G0W0 from r²SCAN gives thallium bismuth telluride [R3̄m, rhombohedral] (on the r2SCAN+rVV10 structure) a theoretical band gap of 0.8 eV.
Experiment gives Ru2Si3 (Pbcn) a band gap of 0.7 eV (orthorhombic, resistivity vs temperature). DFT-LDA gives orthorhombic ruthenium sesquisilicide a theoretical band gap of 0.5 eV.
In experiments on Na2In2GeSe6 (Cc), the band gap is 2.47 eV (powder, UV-vis-NIR diffuse reflectance). G0W0 from PBE gives Na₂In₂GeSe₆ [Cc, monoclinic] (on the r2SCAN+rVV10 structure) a theoretical band gap of 2.7 eV.
Experiment gives BiCu3S3 (P212121) an optical gap of 1.4 eV (direct forbidden Tauc fit, optical absorption). PBE0 gives BiCu₃S₃ [P2₁2₁2₁, orthorhombic] a theoretical band gap of 2.5 eV.
r²SCAN+D4 predicts that perovskite europium manganite has a theoretical band gap of 0.0 eV.
Experimentally, YbTe (Fm-3m) has a band gap of 2.0 eV. HSE06+D3 gives B1 ytterbium telluride a theoretical band gap of 1.0 eV.
rev-vdW-DF2 gives alpha-BeH2 [Ibam] a theoretical band gap of 5.5 eV.
In experiments on Te (P3121), the band gap is 0.33 eV (298 K). HSE06 hybrid DFT predicts that trigonal Te [P3121] has a theoretical band gap of 0.9 eV.